CrTiSbO6 (P2/c, no. 13) was studied in r²SCAN+U, where its atomic volume equals 10.4 Å³/atom.
Hf2O (P-31m, no. 162) was studied in PBEsol, where its atomic volume equals 15.0 Å³/atom.
Within r2SCAN, Mg3Al4C4S (P6_3/mmc, no. 194) is found to have an atomic volume of 12.3 Å³/atom.
Within HSE06, Sr3Ca2Hf4O13 (Cmc2_1, no. 36) is found to have an atomic volume of 13.7 Å³/atom.
Within r2SCAN, Ra3Ba4AcCoHf7O24 (P3) is found to have an atomic volume of 14.8 Å³/atom.
Within r²SCAN+rVV10, HfOSe (P2_13, no. 198) is found to have an atomic volume of 16.1 Å³/atom.
GeSb3Se6 (R3, no. 146) was studied in vdW-DF3-opt2, where its atomic volume equals 27.9 Å³/atom.
Ga4SnO8 (C2/m, no. 12) was studied in HSE06, where its atomic volume equals 11.6 Å³/atom.
Na3Ba2NbP4 (Cmc2_1, no. 36) was studied in HSE06, where its atomic volume equals 28.4 Å³/atom.
Within r2SCAN, Ac3Au3As4 (I-43d, no. 220) is found to have an atomic volume of 25.6 Å³/atom.
Ca2ZrSnN4 (R-3m, no. 166) was studied in r²SCAN+rVV10, where its atomic volume equals 13.1 Å³/atom.
In2SnTe2Se2 (P-3m1, no. 164) was studied in r²SCAN+rVV10, where its atomic volume equals 33.5 Å³/atom.
Experimentally, BiBO3 (P21/c) has a volume of 13.07 Å³/atom (diffraction). Within PBE0, BiBO3 (P21/c) is found to have an atomic volume of 13.3 Å³/atom.
titanium dibromide (P6_3/mmc, no. 194) (no spin) was studied in HSE06+D3, where its atomic volume equals 21.1 Å³/atom.
K8Bi3Ta5O24 (Pm-3m, no. 221) was studied in r2SCAN, where its atomic volume equals 13.3 Å³/atom.
In2GaC (P2_1/c, no. 14) was studied in r2SCAN, where its atomic volume equals 21.6 Å³/atom.
Within HSE06+D3, CsI2Cl (P6_3/mmc, no. 194) is found to have an atomic volume of 37.3 Å³/atom.
Zn5Be3Te8 (P-4, no. 81) was studied in HSE06, where its atomic volume equals 26.3 Å³/atom.
Sr2Mg2CrH8 (R-3m) was studied in r²SCAN+rVV10, where its atomic volume equals 12.7 Å³/atom.
Within r2SCAN, Mn8FeGe7N16 (P-4, no. 81) is found to have an atomic volume of 11.7 Å³/atom.
BaCaN4 (C2/m, no. 12) was studied in LDA, where its atomic volume equals 14.3 Å³/atom.
Within r2SCAN, RaAu2SnS4 (I222, no. 23) is found to have an atomic volume of 27.7 Å³/atom.
ZrMoGeC (P-6m2) was studied in PBEsol, where its atomic volume equals 14.4 Å³/atom.
Within r²SCAN+U, Tl5V3O12 (C2/c, no. 15) is found to have an atomic volume of 15.9 Å³/atom.